DFT results

According to PBEsol, Cs$_{2}$MgBr$_{2}$Cl$_{2}$ (I4/mmm) has a directionally averaged hole effective mass (harmonic mean) of 1.758 m_e.
At the BEEF-vdW level, Ta$_{2}$W$_{3}$Pb (Cmmm) shows a ΔE$_{f}$ of 0.42 eV/atom.
According to r2SCAN, NbCu$_{2}$ (Immm) has a min. optical phonon freq. at Γ (imag. as negative) of 124.0 cm-1.
At the r2SCAN level, Zn$_{9}$Te$_{2}$SeC$_{9}$ (P-62m) shows a calculated density of 5.921 g/cm3, an average nearest-neighbor distance ⟨d$_{NN}$⟩ of 1.932 Å, a lattice parameter a of 6.218 Å, a c-axis lattice parameter of 8.632 Å and a mean first-shell distance ⟨R⟩ for the Zn site of 2.467 Å.
According to HSE06+D3, bromine (Br) (Cmce) has a calculated direct band gap of 2.946 eV.
At the optB88-vdW level, Ca$_{2}$SnGeO$_{6}$ (I4/m) shows a calculated direct band gap of 1.579 eV.
At the HSE06 level, VHf$_{2}$SeS$_{5}$ (Cm) (at 1 GPa) shows a maximum atom-resolved spin moment of 1.103 Bohr magnetons.
According to rev-vdW-DF2, GeIn$_{4}$STe$_{6}$ (P-3m1) has a ΔE$_{f}$ of -0.24 eV/atom.
According to r2SCAN, MoPt$_{2}$S$_{4}$Te$_{2}$ (C2/m) has an average nearest-neighbor distance at the 6-coordinate Mo site of 2.677 Å.
At the HSE06 level, Ti$_{2}$NbTe$_{4}$ (C2/m) (+2.25% biaxial strain in the (001) plane) shows a maximum atom-resolved spin moment of 0.914 Bohr magnetons.
According to PBEsol, disodium oxide (Na$_{2}$O) (P6$_{3}$mc) has a ΔE$_{f}$ of -1.12 eV/atom. As measured, Na2O (α, cubic) has a formation enthalpy of -418 kJ/mol (298 K).
According to MS2, BaAg$_{2}$SnSe$_{3}$Te (P1) (remark: doubtful: it includes the strain energy of another functional's geometry) has a ΔE$_{f}$ of -0.69 eV/atom.
According to HSE06, CaAgTe$_{2}$ (P4/mmm) has a density of electronic states g(E) within roughly 0.2 eV on either side of the Fermi level of 0.374 states/eV per atom and a Fermi-surface average of v$_{F}$ of 7.217 10⁵ m/s.
At the MACE-MPA-0 (machine-learned potential) level, Rh5Co (P-3m1) (+1% biaxial strain in the (0001) plane) shows a strain energy per atom of 4.722 meV per atom and a mean in-plane stress σ$_{∥}$ (positive = tensile) of 5.331 GPa.
At the TM level, Mo3W5 (Im-3m) shows a calculated bandgap of 0.00 eV.
According to PBEsol, CsAlS$_{2}$ (R-3m) has a mean atomic volume of 22.6 Å³ per atom.
According to PBEsol, GaAlPAs (Pmm2) (+2.25% biaxial strain in the (100) plane) (remark: doubtful) has a one-third of the trace of the high-frequency dielectric tensor of 10.79 and a long-wavelength refractive index n$_{∞}$ averaged over polarisation directions of 3.285.
According to PBEsol, CeCoSb2 (P4/nmm) (spins 90° spiral) has an average nearest-neighbor distance ⟨d$_{NN}$⟩ of 2.803 Å.
At the MACE-MPA-0 (machine-learned potential) level, Sc$_{3}$BiSeS$_{5}$ (P2$_{1}$/m) shows a mean atomic volume of 21.7 Å³ per atom.
According to HSE06, Bi$_{12}$HfO$_{20}$ (I23) has a calculated direct band gap of 3.906 eV.
According to PBEsol, uranium antimonide (USb) (Pm-3m) has a mean atomic volume of 24.6 Å³ per atom. Experimentally, USb (Fm-3m) has a volume of 29.66 Å³/atom (diffraction).
At the r2SCAN+D3(BJ)-ATM level, carbon dioxide (CO$_{2}$) (Pbcn) shows a ΔE relative to P42/mnm of 4.43 meV per atom.
According to r2SCAN, TaNb2SiGe (Pmc21) has a mean atomic volume of 16.2 Å³ per atom.
At the PBEsol level, Ca$_{3}$Cu$_{2}$Be$_{2}$P$_{4}$ (P-3m1) (remark: without LO-TO splitting) shows a highest-frequency Γ mode without LO–TO splitting of 521 cm-1.